First-principles data

Formula; Space group; System; Theory; Volume [Å³/atom]; experiment
HT-TiPtGe; Pnma; -; r2SCAN meta-GGA; 15.6; -
zinc-blende GaN; F-43m; no spin; r2SCAN meta-GGA; 11.4; GaN (P63mc): volume 11.52 Å³/atom (diffraction)
MoSn8Pb27Te36; Pmm2, no. 25; -; r²SCAN+rVV10; 33.4; -
IrMgO4; Cmmm, no. 65; -; PBE0; 10.8; -
BaYIn2; P4/mmm; -; r²SCAN+rVV10; 31.4; -
Cu3FeSi8P12; P1, no. 1; -; r2SCAN meta-GGA; 17.9; -
La3Si2O; C2/c; -; r²SCAN+rVV10; 24.9; -
Mn3Os13; Amm2; -; r2SCAN meta-GGA; 13.9; -
Hf3Zr2Ni2; C2/c; -; r2SCAN meta-GGA; 19.5; -
Al2Au2Nd; P4/nmm, no. 129; -; r2SCAN meta-GGA; 20.2; -
Al3Zr10Sb3; P-62m, no. 189; -; r²SCAN+rVV10; 21.5; -
BiAgBa; P6_3/mmc, no. 194; -; r2SCAN meta-GGA; 33.7; volume 32.17 Å³/atom (293 K, diffraction)
Lu2CaO4; Pnma, no. 62; -; HSE06 hybrid DFT; 13.3; volume 13.29 Å³/atom (diffraction)
CrCeF6; Fm-3m, no. 225; -; r²SCAN+U; 18.6; -
Mo12Zn7Cu8O48; P1, no. 1; -; r2SCAN meta-GGA; 12.6; -
Pd4C; Pm-3m; -; r2SCAN meta-GGA; 13.8; -
Sn2Ca2BaO7; Cmc2_1, no. 36; -; r2SCAN meta-GGA; 13.9; -
GaAuK2; R3m, no. 160; -; r²SCAN+rVV10; 38.5; -
Y3GaS2; Cmcm; -; r²SCAN+rVV10; 21.8; -
In5As3S3; Cm, no. 8; -; r2SCAN meta-GGA; 28.1; -
Sr4Al6WO16; I-43m; -; r2SCAN meta-GGA; 16.0; volume 15.48 Å³/atom (diffraction)
SnSe15O32; Cm; -; HSE06+D3; 14.2; -
Cd4RbAs3; R-3m, no. 166; -; r2SCAN meta-GGA; 27.3; volume 26.70 Å³/atom (200 K, diffraction)
CdAuSm; P-62m, no. 189; -; r2SCAN meta-GGA; 23.4; -
Na2PdF5; C2/m; -; r²SCAN+rVV10; 14.4; -
NaMgSb; P4/nmm; -; r2SCAN meta-GGA; 27.4; volume 27.57 Å³/atom (diffraction)
ZnCo15(CO3)16; R-3; -; r²SCAN+U; 9.4; -
SnSc2Te4; C2/m, no. 12; -; r2SCAN meta-GGA; 32.5; -
MoTeS; R3m, no. 160; -; r²SCAN+rVV10; 21.3; -
PdNb2Te6; C2/m, no. 12; -; vdW-DF3-opt2; 26.0; -
MnSiF6; R-3, no. 148; -; r2SCAN meta-GGA; 11.9; -
ScBi8Lu7O32; I222, no. 23; -; B3LYP; 12.9; -